Simulation summary

## Zn3SiO5 in R3m
hybrid DFT (HSE06) results
calculated E_g (direct): 4.52 eV
volumetric mass density: 3.84 g cm⁻³

## thallium zinc iodide Tl2ZnI4 in P2_1
hybrid DFT (HSE06) results
calculated E_g (direct): 3.55 eV

## GaLiGeSe4 in I-4
DFT (r2SCAN) results
calculated E_g (direct): 2.41 eV

## lead zirconium sulfide PbZrS3 in Pnma
hybrid DFT (HSE06) results
calculated E_g (direct): 1.90 eV

## cesium rubidium palladium carbide CsRbPdC2 in P3m1
hybrid DFT (HSE06) results
calculated E_g (direct): 2.52 eV

## Sb3O6B in R3
hybrid DFT (HSE06) results
calculated E_g (direct): 4.65 eV

## rubidium hafnium fluoride Rb2HfF6 in P-3m1
hybrid DFT (HSE06) results
calculated E_g (direct): 9.55 eV

## HfGeTe4 in Cmc2_1
hybrid DFT (HSE06) results
calculated E_g (direct): 0.87 eV
calculated band gap with SOC: 0.65 eV
lab value: optical gap 0.6 eV (assuming an indirect gap, at room temperature, from a Tauc plot of absorption)

## rubidium tin bromide Rb3Sn2Br9 in P3m1
hybrid DFT (HSE06) results
calculated E_g (direct): 1.31 eV

## cotunnite (PbCl2)
r²SCAN+rVV10 results
calculated E_g (direct): 4.38 eV
lab value: band gap 4.88 eV (orthorhombic, 298 K)

## PbCsIBr2 in Imma
HSE06+D3 results
calculated E_g (direct): 2.44 eV
volumetric mass density: 4.99 g cm⁻³
E_hull (compound itself excluded from the hull): 33 meV per atom

## ZrS3C2N2 in C2/m
r²SCAN+rVV10 results
calculated E_g (direct): 1.19 eV

## InBi2PSe3 in P3m1
rev-vdW-DF2 results
calculated E_g (direct): 0.74 eV

## double perovskite WCa3O6
hybrid DFT (HSE06) results
calculated E_g (direct): 4.98 eV
calculated band gap with SOC: 4.70 eV
volumetric mass density: 5.17 g cm⁻³
E_hull (compound itself excluded from the hull): 21 meV per atom
lab value: band gap 3.6 eV (powder, diffuse reflectance)

## Mg2NCl in R-3m
DFT-PBE results
calculated E_g (direct): 2.25 eV

## NaIn2Cl3 in Cmmm
hybrid DFT (HSE06) results
calculated E_g (direct): 1.82 eV

## Ba3BO7P in P6_3mc
hybrid DFT (HSE06) results
calculated E_g (direct): 5.00 eV

## KNaCa2C2O6F2 in P-3m1
hybrid DFT (HSE06) results
calculated E_g (direct): 5.74 eV
volumetric mass density: 2.28 g cm⁻³
E_hull (compound itself excluded from the hull): 121 meV per atom

## KRbGe2Cl6 in P2_1/c
hybrid DFT (HSE06) results
calculated E_g (direct): 4.52 eV

## NaLa(SO4)2·H2O in P3_121
hybrid DFT (HSE06) results
calculated E_g (direct): 7.74 eV

## Bi2LiSbO6 in R3
hybrid DFT (HSE06) results
calculated E_g (direct): 4.62 eV
volumetric mass density: 7.86 g cm⁻³
E_hull (compound itself excluded from the hull): 39 meV per atom

## matlockite-type BiOBr
HSE06+D3 results
calculated E_g (direct): 3.30 eV
volumetric mass density: 8.45 g cm⁻³
E_hull (compound itself excluded from the hull): -94 meV per atom
lab value: smallest direct gap 3.0 eV (293 K, optical absorption), density 8.08 g/cm³ (tetragonal, 298 K)

## Tl2ThCl6 in P-3m1
hybrid DFT (HSE06) results
calculated E_g (direct): 5.32 eV

## HfNCl in R-3m
hybrid DFT (HSE06) results
calculated E_g (direct): 3.63 eV
lab value: smallest direct gap 4.0 eV (powder, optical spectroscopy)